Computed values

Compound & Symmetry & System & Functional & Result & expt. \\
\hline
Ga4As2PSb & I-4 & - & HSE06 & mass density 5.106 g/cc; avg. NN distance r$_{NN}$ 2.445 Å; lattice parameter a 5.742 Å; cell parameter along the c axis 11.47 Å; average distance from P to its 4 nearest neighbors 2.402 Å; average distance from As to its 4 nearest neighbors 2.472 Å & - \\
Nb6TaAl & Cmmm & - & r2SCAN & mass density 8.963 g/cc; avg. NN distance r$_{NN}$ 2.826 Å; lattice parameter a 6.609 Å; b-axis length 9.270 Å; cell parameter along the c axis 4.629 Å; mean distance between the tantalum site and the 8 closest atoms 2.822 Å & - \\
HfSnS$_{2}$Se$_{2}$ & No. 44 & - & r2SCAN & mass density 5.686 g/cc; avg. NN distance r$_{NN}$ 2.594 Å; lattice parameter a 7.459 Å; b-axis length 7.543 Å; cell parameter along the c axis 10.78 Å; mean distance between the hafnium site and the 6 closest atoms 2.626 Å & - \\
Li$_{3}$Ag & No. 65 & - & r2SCAN & mass density 3.169 g/cc; avg. NN distance r$_{NN}$ 2.839 Å; lattice parameter a 5.844 Å; b-axis length 7.631 Å; cell parameter along the c axis 3.024 Å; mean distance between the lithium site and the 12 closest atoms 2.884 Å & - \\
NbCo4Ag & F-43m & - & PBEsol & mass density 9.907 g/cc; avg. NN distance r$_{NN}$ 2.482 Å; lattice parameter a 6.639 Å; mean distance between the silver site and the 16 closest atoms 2.783 Å & - \\
WRu$_{2}$ & No. 2 & - & r2SCAN & mass density 14.72 g/cc; avg. NN distance r$_{NN}$ 2.591 Å; lattice parameter a 2.726 Å; b-axis length 5.237 Å; cell parameter along the c axis 6.574 Å; mean distance between the ruthenium site and the 8 closest atoms 2.707 Å & - \\
Ti$_{6}$NbMoGe$_{4}$ & No. 12 & - & r2SCAN & mass density 6.735 g/cc; avg. NN distance r$_{NN}$ 2.689 Å; lattice parameter a 8.453 Å; b-axis length 7.010 Å; cell parameter along the c axis 6.718 Å; β angle of the conventional unit cell 108.3 deg & - \\
RuCd2 & I4/mcm & - & r2SCAN & mass density 9.401 g/cc; avg. NN distance r$_{NN}$ 2.709 Å; lattice parameter a 6.878 Å; cell parameter along the c axis 4.867 Å; mean distance between the cadmium site and the 15 closest atoms 3.220 Å & - \\
ScAlB$_{4}$ & No. 191 & (1+1) SL & r2SCAN & mass density 3.480 g/cc; avg. NN distance r$_{NN}$ 1.994 Å; lattice parameter a 3.060 Å; cell parameter along the c axis 6.777 Å; average distance from Sc to its 12 nearest neighbors 2.519 Å; average distance from Al to its 12 nearest neighbors 2.379 Å & - \\
Na$_{4}$BaSb$_{2}$ & No. 166 & - & r2SCAN & mass density 3.549 g/cc; avg. NN distance r$_{NN}$ 3.192 Å; lattice parameter a 5.290 Å; cell parameter along the c axis 27.39 Å; mean distance between the antimony site and the 10 closest atoms 3.394 Å & - \\
ilmenite cobalt titanate & - & - & r2SCAN & mass density 5.045 g/cc; avg. NN distance r$_{NN}$ 1.905 Å; lattice parameter a 5.052 Å; cell parameter along the c axis 13.83 Å; mean distance between the titanium site and the 6 closest atoms 1.983 Å & density = 5 g/cm³, a = 5.06, c = 13.892 Å (single crystal, 100 K, single-crystal X-ray diffraction) \\
InGa$_{2}$AlAs$_{4}$ & No. 8 & - & r2SCAN & mass density 4.998 g/cc; avg. NN distance r$_{NN}$ 2.471 Å; lattice parameter a 13.54 Å; b-axis length 4.083 Å; cell parameter along the c axis 7.087 Å; β angle of the conventional unit cell 99.98 deg & - \\